Calculated properties

| compound | symmetry | system | functional | remark | result | measured |
|---|---|---|---|---|---|---|
| GaBN2 | R3m | at 10 GPa | r2SCAN | - | minimum optical phonon frequency ω_min at the Γ point (imaginary modes negative) 270.7 cm-1 | - |
| AuCu3Sn4 | P-3m1 | strained +3.6% in shear between [11-20] and [1-100] | LDA | - | electronic DOS in a window of about ±0.2 eV centered on the Fermi energy 0.355 states/eV per atom | - |
| ordered NiGe0.25Si0.75 | Amm2 | +1.5% biaxial strain in (001), no Poisson relaxation | PBEsol | - | calculated E_g 0.0 eV | - |
| Ge5Si | P3m1 | - | MS2 | - | calculated E_g 0.7 eV | - |
| CaMnO3 | Pm-3m | at 7.5 gigapascals | LDA+U | - | largest local spin magnetic moment μ_spin 2.834 μB | CaMnO3 (orthorhombic perovskite, Pnma) at ambient pressure: ordered moment = 2.75 μB (for Mn) |
| TiSiC2 | R3m | +2% [0001] uniaxial strain | GW (G0W0@PBE) | - | calculated E_g 1.7 eV | - |
| ordered Sc0.5In0.5N | P4/mmm | +0.75% [001] uniaxial strain | optB88-vdW | doubtful: the gap is so narrow that the bands may be inverted | effective mass of electrons 0.07 mₑ | - |
| Ga2AlAs3 | Imm2 | under biaxial strain of +0.8% in the (001) plane | PBEsol | - | minimum optical phonon frequency ω_min at the Γ point (imaginary modes negative) 74.97 cm-1 | - |
| ordered Sn0.5Ge0.5N | Ima2 | -2.25% biaxial strain in (001), no Poisson relaxation | GLLB-SC | - | reciprocal of the direction-averaged inverse hole effective mass 0.567 mₑ | - |
| cubic perovskite BaBiO3 | - | - | r2SCAN | doubtful: it includes the strain energy of another functional's geometry | formation energy from the elements -2.0 eV atom⁻¹ | - |
| PbSrTiSnO6 | P4/mmm | - | PBE | - | formation energy from the elements -2.2 eV atom⁻¹ | - |
| Li2MnCrF7 | Imma | - | r2SCAN | - | magnetic moment per atom 0.7 μ_B/atom | - |
| YGaAl2N4 | Cm | - | PET-OMat-S (machine-learned potential) | without LO-TO splitting | ω_max(Γ) 710 cm-1 | - |
| PbF2 | Fm-3m | - | LDA | - | minimum optical phonon frequency ω_min at the Γ point (imaginary modes negative) 130.4 cm-1; ⟨ε_∞⟩ 3.444; static refractive index n(0) averaged over directions 1.856; double refraction (n_e − n_o) 0.000 | electronic permittivity = 2.9 (fluorite, approximate value), refractive index = 1.7611 (at 632.8 nm, 293 K, prism refractometer) |
| SnGeSb4Te8 | - | sheet, uniaxially strained by +2% along a shortest lattice vector, transverse dimensions unchanged | rev-vdW-DF2 | - | effective mass of electrons 0.10 mₑ | - |
| KNbO3 | Amm2 | +1% uniaxial strain along [100] | LDA | - | cell volume per atom 13 Å³ per atom | unstrained KNbO3 (Amm2): volume = 12.94 Å³/atom (diffraction) |
| CdScS2Cl | P2/m | - | LDA | - | calculated E_g 0.8 eV | - |
| SnPtS4 | P2/m | -2.25% biaxial strain in the (001) plane | MACE-MPA-0+D3(BJ) (machine-learned potential) | - | minimum optical phonon frequency ω_min at the Γ point (imaginary modes negative) 96.07 cm-1 | - |
| W2NbSi6 | C2/m | - | LDA | - | electronic DOS in a window of about ±0.2 eV centered on the Fermi energy 0.261 states/eV per atom | - |
| MgAl3 | Cmmm | under biaxial strain of +1.5% in the (001) plane | PBEsol | - | electronic DOS in a window of about ±0.2 eV centered on the Fermi energy 0.404 states/eV per atom; average in-plane stress (tensile positive) 1.429 GPa | - |
| Mn2ZnAl | P4/mmm | strained +2.25% in shear between [110] and [001] | PBEsol | - | electronic DOS in a window of about ±0.2 eV centered on the Fermi energy 0.691 states/eV per atom; mean magnitude of the group velocity on the Fermi surface 3.742 10⁵ m/s; spin polarization near the Fermi level -46.40 %; largest local spin magnetic moment μ_spin 2.447 μB; E_strained − E_unstrained 2.571 meV per atom; shear stress component 2.876 GPa | - |
| wurtzite ZnS | P63mc | - | GLLB-SC | - | effective mass of electrons 0.20 mₑ | electron mass = 0.28 m_e (experimental value quoted from Madelung's 1992 compilation) |
| WPdGe | P4/nmm | - | TPSS | - | electronic DOS in a window of about ±0.2 eV centered on the Fermi energy 0.606 states/eV per atom | - |
| Cr2AlNbSe6 | R3 | - | PBE | - | electronic DOS in a window of about ±0.2 eV centered on the Fermi energy 0.314 states/eV per atom; spin polarization near the Fermi level -57.94 %; largest local spin magnetic moment μ_spin 3.081 μB | - |